When neutral oxygen at an interstitial site (O_i) in HfZr2S6 [P-3m1, trigonal] (36 atoms per supercell, pure elements as reference) is calculated with r2SCAN+D3(BJ), the defect formation energy is -1.15 eV. We ran DFT (PBE) on wolframite-type indium vanadate and found that its volume is 11.3 Å³ per atom. As measured, InVO4 (Cmcm) has a volume of 13.53 Å³/atom (diffraction). When GeSiO4 [Cmmm] is calculated with HSEsol, the theoretical widest gap near the Fermi level is 4.902 eV and the theoretical gap between filled and empty levels is 4.902 eV. When permingeatite (Cu3SbSe4) is calculated with DFT (PBEsol), the energy of formation is -0.15 eV per atom. In the lab, it shows a formation enthalpy of -178.6 kJ/mol, or -0.2314 eV/atom (298 K, EMF). We ran WC on the (001) surface plane of zinc metasilicate (ZnSiO3) [C2/m, monoclinic] (t_film = 11.0 Å) and found that its theoretical smallest direct gap is 3.050 eV. When gallium at the germanium position (Ga_Ge) in A15 V3Ge [Pm-3n, cubic] (1 out of 8) is calculated with PET-MAD-S 1.6 (machine-learned potential), the substitution energy is 0.62 eV. When Ga4Sb3As [P-43m] is calculated with PET-MAD-S 1.6 (machine-learned potential), the transverse speed of sound in a polycrystal is 2.414 km/s and the elastic Debye temperature is 264.8 K. When a neutral P vacancy (next to 2 Al and 2 Ga) in In2GaAl2P5 [Cm] (30-atom cell) is calculated with DFT (PBE) (remark: doubtful), the net spin moment of the cell is 0.331 μB and the largest spin moment on one atom is 0.042 μB. When Bi substituting for Sn in TiSnSe4 [P2/m] (1 in 4) is calculated with DFT-LDA, the density of states within about 0.4 eV of the Fermi level is 0.344 states/eV per atom. We ran DFT-LDA on Ag2CuSn(010) [P2_1/m, monoclinic] (t_film = 9.1 Å) and found that its work function is 4.72 eV. We ran DFT (PBE) on a neutral missing scandium atom (v_Sc) in ordered Sc0.5Al0.5N [P3m1, trigonal] (simulation box of 36 atoms) (remark: doubtful) and found that its net spin moment of the cell is 3.001 μB. We ran DFT (PBEsol) on TiVGe4(110) [F222, orthorhombic] (t_film = 4.2 Å) and found that its surface energy is 1.22 J/m².